First-principles data

[GGA-PBEsol] CoCu2 [C2/m, #12]: volume = 11 Å³ per atom
[MS2] LaRhSn [P-62m, #189] (remark: doubtful: it includes the strain energy of another functional's geometry): formation energy = -0.9 eV per atom
[GGA-PBEsol] PtPdSi2 [P21/m, #11], +2.4% uniaxial deformation along [001]: density of states within about 0.2 eV of the Fermi level = 0.279 states/eV per atom, energy relative to the unstrained cell = 4.245 meV/atom, uniaxial stress, positive in tension = 3.688 GPa
[r²SCAN] Li2Pd3SN8 [R-3m] (remark: doubtful: it includes the strain energy of another functional's geometry): formation energy = 0.8 eV per atom
[r²SCAN] AgCu [P4/mmm], +1.5% uniaxial strain along [001] (remark: doubtful: the k-mesh, or the interpolation on it, may be too coarse): lattice constant a = 2.758 Å, lattice constant c = 3.810 Å
[HSE06] Nb2SC [Imm2, #44]: theoretical band gap = 0.0 eV [experiment: Nb2SC (P63/mmc): band gap = 0 eV (a metal, no gap)]
[GGA-PBE] HfSnSe2S2, isolated sheet, uniaxial ΔL/L_0 = +1.6% along the in-plane direction orthogonal to a shortest lattice vector: theoretical band gap = 0.0 eV
[vdW-DF] NaMnO2 (sodium manganese(III) oxide) [P-1, #2], -0.5% uniaxial deformation along [001] (remark: doubtful: it includes the strain energy of another functional's geometry): energy relative to the unstrained cell = 0.546 meV/atom
[GGA-PBE] BaHfO2F2 [R3m, #160]: formation energy = -3.4 eV per atom
[GGA-PBE] Sr2OCl2 [Cmmm, #65] (remark: doubtful: it includes the strain energy of another functional's geometry): formation energy = -2.5 eV per atom
[GGA-PBE] HfZrO4 [Pc]: mean electron effective mass = 1.63 electron masses
[SevenNet-l3i5 (machine-learned potential)] TiWN2 [P4/mmm, #123]: formation energy = -0.8 eV per atom
[LDA] Ti2WSi2Ge4 [C2], +2.4% uniaxial strain along [010]: theoretical band gap = 0.0 eV
[WC] ferroelectric LiNbO3 [R3c], started as Cc: theoretical smallest direct gap = 3.493 eV [experiment: smallest direct gap = 4.0 eV (single crystal, 298 K, direct transition)]
[GGA-PBEsol] Ag5BiS4 [Cmc21]: formation energy = -0.1 eV per atom
[LDA] TaVO5 [Pmm2, #25], [010], [001] shear strain component = +3%: hole mass (harmonic mean over directions) = 2.329 m_e
[GGA-PBE] WMoN2 [P-3m1]: density of states within about 0.2 eV of the Fermi level = 0.431 states/eV per atom, mean Fermi velocity = 7.430 10⁵ m/s
[HSE06+D3(BJ)-ATM] SnSi4C5 [R3m, #160]: theoretical band gap = 1.2 eV
[GGA-PBEsol] Mg3Zn5O8 [Pm, #6], uniaxially strained by +2% along [001], zero transverse strain: theoretical smallest direct gap = 1.437 eV
[rigid-ion Morse (force field)] ScAlO3 (scandium orthoaluminate) [R3c, #161], -3.6% uniaxial deformation along [0001]: volume = 10 Å³ per atom [experiment: unstrained ScAlO3 (Pnma): volume = 9.30 Å³/atom (293 K, diffraction)]
[GGA-PBEsol] TiNbO4 [Cmmm, #65], -1% biaxial strain parallel to (100): lattice constant a = 6.647 Å, lattice constant b = 6.693 Å, lattice constant c = 2.924 Å, density = 5.228 g/cm³, mean distance to the nearest neighbour = 1.968 Å, shortest distance from Ti to its first shell of neighbours = 1.956 Å
[PBE+D3(BJ)] Janus SnSSe [P3m1, #156]: density = 5.288 g/cm³, mean distance to the nearest neighbour = 2.643 Å, lattice constant a = 3.754 Å, lattice constant c = 5.910 Å, mean distance from the Sn site to its 6 nearest neighbours = 2.657 Å
[GGA-PBE] CrNi3 [R-3m], -2.4% biaxial strain in the (0001) plane: net magnetic moment = 0.3 μB per atom
[GGA-PBE] PtAu [Pm-3m, #221]: density of states within about 0.2 eV of the Fermi level = 0.763 states/eV per atom, mean Fermi velocity = 4.193 10⁵ m/s, shear modulus (Hill average) = 29.79 GPa, Young's modulus (Hill average) = 84.80 GPa, Poisson's ratio (Hill average) = 0.423